DFT results

Task: estimate the r2SCAN result for Fe4O5 in Cmcm, No. 63.
Answer: shear modulus 77 GPa and Young's modulus 205 GPa

Q: What does RPBE give for CaAg2Ge2 in I4/mmm, No. 139 (compare: mixture)?
A: The volume in RPBE is 21.78 Å³ per atom and the formation energy in RPBE is -0.281 eV per atom.
Measurements on it find a volume of 20.49 Å³/atom (diffraction).

Task: estimate the r²SCAN+U result for Li2CrF6 in P21/c.
Answer: bulk modulus 57 GPa

Q: What does diffusion Monte Carlo on cohesion (with LDA's fixed nodes) give for BaP3 in C2/m, No. 12?
A: The cohesive energy by diffusion Monte Carlo is 3.85 eV per atom.

Q: What does r2SCAN give for BaBi2O6 in P-31m, No. 162?
A: The energy of formation is -1.50 eV/atom.

Task: estimate the r²SCAN+rVV10 result for spinel CuInSnS4 in Imma, No. 74.
Answer: energy of formation -0.61 eV/atom

Task: estimate the r2SCAN result for a (120)-oriented BiCu3S4 surface in Pmn21, No. 31.
Answer: surface energy 0.31 J/m2

Task: estimate the r²SCAN+rVV10 result for NaBeAsO4 in I-4.
Answer: energy of formation -2.12 eV/atom

Task: estimate the r2SCAN result for Co2Ge in Pnma, No. 62 (remark: not an altermagnet).
Answer: spin polarisation of a current along its best direction 0.00 %, largest altermagnetic splitting 0.00 eV and mean altermagnetic splitting 0.000 eV

Task: estimate the r2SCAN result for CsLiMgS2 in I-4m2, No. 119.
Answer: energy of formation -1.60 eV/atom

Q: What does r2SCAN give for WAl4 in Cm?
A: The shear modulus is 84 GPa and the Young's modulus is 207 GPa.

Task: estimate the r2SCAN result for palladinite (PdO).
Answer: bulk modulus 180 GPa

Q: What does r2SCAN give for D022 HfGa3 in I4/mmm, No. 139?
A: The volume is 16.8 Å³/atom.
In experiments on it, the volume is 17.01 Å³/atom (diffraction).

Q: What does r2SCAN give for SrTiN2 in P4/nmm?
A: The density is 4.68 g/cm³, the energy above competing phases is -134 meV/atom and the cohesive energy is 5.62 eV/atom.

Task: estimate the r2SCAN result for YNi2Si2 in I4/mmm, No. 139.
Answer: volume 14.8 Å³/atom
Experiment gives it a volume of 14.97 Å³/atom (diffraction).

Task: estimate the HSE06 result for La3GaO6 in Cmc21, No. 36.
Answer: calculated least direct gap 5.62 eV and calculated band gap with spin-orbit coupling 5.47 eV

Q: What does HSE06 give for Li3FeIn2O6 in C2/m, No. 12?
A: The net moment is 0.00 μB/atom.

Task: estimate the r2SCAN result for Fe5B in P-6m2, No. 187.
Answer: density 7.24 g/cm³, energy above competing phases 318 meV/atom, cohesive energy 4.72 eV/atom and states at Fermi level 0.82 per eV per atom

Task: estimate the r2SCAN result for Y2S3 in R-3c, No. 167.
Answer: net moment 0.00 μB/atom

Q: What does r²SCAN+U give for CaMn3V4O12 in C2/m?
A: The energy of formation is -2.48 eV/atom.

Q: What does derived from the RPA on the volume (on r²SCAN's orbitals) give for Tc2Ge in I4/mmm, No. 139?
A: The density by the RPA is 10.65 g/cm³.

Task: estimate the r2SCAN result for Ti8C3N4 in C2/m.
Answer: bulk modulus 256 GPa

Q: What does r2SCAN give for Al5O6(BO3) in Cmc21, No. 36?
A: The shear modulus is 84 GPa and the Young's modulus is 218 GPa.
When it is measured, the shear modulus is 85 GPa (ceramic, 99% dense) and the Young's modulus is 214 GPa (ceramic, 99% dense).

Q: What does r²SCAN+rVV10 give for Pb3GeTe4 in Pm-3m, No. 221?
A: The volume is 32.5 Å³/atom.

Task: estimate the r2SCAN result for a (110)-oriented Fe5Al4Si surface in P4/mmm, No. 123.
Answer: work function 4.56 eV

Q: What does r2SCAN give for hilgardite-1A (Ca2B5O9Cl·H2O) in P1?
A: The density is 2.68 g/cm³, the energy above competing phases is -3 meV/atom and the cohesive energy is 6.05 eV/atom.
When it is measured, the density is 2.71 g/cm³ (hilgardite, triclinic, single crystal).

Q: What does r2SCAN give for Zr4CuGa in I422, No. 97?
A: The bulk modulus is 113 GPa.

Q: What does HSE06 fit to orders, Monte Carlo give for α-BiFeO3 (remark: classical, and 702 K with the quantum factor)?
A: The Néel temperature by the fit to orders in HSE06 is 501 K.
As measured, it has a Néel temperature of 643 K (rhombohedrally distorted perovskite).

Task: estimate the r2SCAN result for ordered Ga0.25Al1.75O3 in R-3, No. 148.
Answer: mean linear thermal expansion at 300 K in the full quasi-harmonic approximation by r2SCAN 5.9 10⁻⁶/K and share of the positive part of the expansion at 300 K that modes with a negative Grüneisen parameter cancel, by r2SCAN 0.00 %

Task: estimate the r2SCAN result for a (111)-oriented MgFePt6 surface in Fm-3m, No. 225.
Answer: surface energy 1.76 J/m2

Task: estimate the G0W0@r²SCAN result for InGeSe in R-3m, No. 166 (start: r²SCAN).
Answer: least direct gap by G0W0 from r2SCAN 0.88 eV and excess of the least direct gap over the band gap by G0W0 from r2SCAN 0.00 eV

Task: estimate the r2SCAN result for Na2GeO3 in Cmc21, No. 36.
Answer: energy of formation -1.95 eV/atom